Computed values

Q: What does GGA-PBE give for FeGa3 [P42/mnm]?
A: The calculated min. direct gap is 0.662 eV.

Task: estimate the HSE03 result for a sheet of alpha-PtO2 [P-3m1] (2 layers).
Answer: calculated min. direct gap 3.436 eV

Q: What does GGA-PBE give for ordered Ga₀.₅Al₀.₅BN₂ (010) [Cm] (5.7 Å film)?
A: The calculated min. direct gap is 2.543 eV.

Task: estimate the WC result for an isolated sheet of BrIMg [P3m1] (1 layer).
Answer: calculated min. direct gap 3.515 eV

Task: estimate the r²SCAN result for CaCuP (11-20) [P6₃/mmc] (6.0 Å film).
Answer: calculated min. direct gap 0.780 eV

Q: What does HSE06@PBE give for tetragonal HfO₂ (100) (8.9 Å film)?
A: The calculated min. direct gap is 4.924 eV.
Measurements on bulk HfO2 (monoclinic, P21/c) find a smallest direct gap of 5.61 eV (powder, 300 K, diffuse reflectance).

Task: estimate the PBE+D3+SOC result for a sheet of hexagonal GaTe [P63/mmc] (2 layers).
Answer: calculated min. direct gap 1.160 eV
In the lab, GaTe (P63/mmc) shows a smallest direct gap of 1.45 eV (film, optical transmission).

Q: What does PBE0@PBE give for the (001) surface of diamond-cubic Ge [Fd-3m] (5.7 Å film, hydrogen-capped)?
A: The calculated min. direct gap is 3.510 eV.

Q: What does GGA-PBE give for GeSeSn₂Te₂ (010) [P2₁/m] (8.7 Å film)?
A: The calculated min. direct gap is 0.670 eV.

Q: What does PBE+D3(BJ) give for an isolated sheet of CdPbTe₂ [R3m] (2 layers)?
A: The calculated min. direct gap is 0.924 eV.

Task: estimate the HSE06@PBE result for β-AlGaO₃ (001) (11.1 Å film).
Answer: calculated min. direct gap 3.686 eV
In experiments on AlGaO3 (alloy, R-3c), the band gap is 6.45 eV (film, XPS energy-loss onset).

Task: estimate the HSE result for anatase-type O₂Sn.
Answer: calculated min. direct gap 3.269 eV
Measurements on O2Sn (P42/mnm) find a band gap of 3.7 eV (n-type).

Task: estimate the GLLB-SC result for Al2GaPAs2 [Imm2].
Answer: calculated min. direct gap 2.534 eV

Q: What does GGA-PBEsol give for AlO₃Y (11-20) [R-3c] (5.3 Å film)?
A: The calculated min. direct gap is 4.061 eV.

Task: estimate the HSE06@PBE result for wurtzite MgO (10-10) [P6₃mc] (8.6 Å film).
Answer: calculated min. direct gap 4.615 eV
When bulk MgO (Fm-3m) is measured, the band gap is 7.8 eV (direct).

Task: estimate the HSE06@PBE result for the (11-20) surface of CdZnSSe [P3m1] (6.1 Å film).
Answer: calculated min. direct gap 2.848 eV
Experimentally, Cd0.5Zn0.5S0.5Se0.5 (wurtzite, P63mc) has a band gap of 2.45 eV (film, 300 K, optical transmission).

Q: What does HSE06@PBE give for ordered Mg₀.₅Zn₀.₅O [P3m1]?
A: The calculated min. direct gap is 3.471 eV.
Measurements on Mg0.5Zn0.5O (alloy, P63mc) find a band gap of 4.5 eV (film).

Task: estimate the LDA (VWN) result for BiSSbTe₂ [R3m].
Answer: calculated min. direct gap 0.376 eV

Q: What does r²SCAN give for zinc-blende CdSe (110) [F-43m] (6.6 Å film)?
A: The calculated min. direct gap is 1.875 eV.
Experiment gives bulk CdSe (sphalerite, F-43m) a band gap of 1.7 eV (300 K, direct).

Q: What does r²SCAN give for ordered TiSn₀.₅Ge₀.₅O₄ (001) [Immm] (9.8 Å film)?
A: The calculated min. direct gap is 1.808 eV.

Task: estimate the HSE06@PBE result for antifluorite Na2Se [Fm-3m].
Answer: calculated min. direct gap 2.854 eV

Task: estimate the GGA-PBEsol result for an isolated sheet of CdCl₂ [R-3m] (3 layers).
Answer: calculated min. direct gap 3.568 eV
As measured, bulk CdCl2 (R-3m) has a band gap of 6.4 eV (single crystal, near-normal-incidence reflectance).

Task: estimate the DFT-LDA result for an isolated sheet of As₂Se₃ [P2₁/c] (2 layers).
Answer: calculated min. direct gap 1.195 eV
In the lab, bulk As2Se3 (phase not stated) shows a smallest direct gap of 2.2 eV (single crystal, optical absorption and photoconduction).

Q: What does HSE06@PBE give for monoclinic InSe [C2/m]?
A: The calculated min. direct gap is 1.568 eV.
In experiments on InSe (rhombohedral, R3m), the smallest direct gap is 1.35 eV.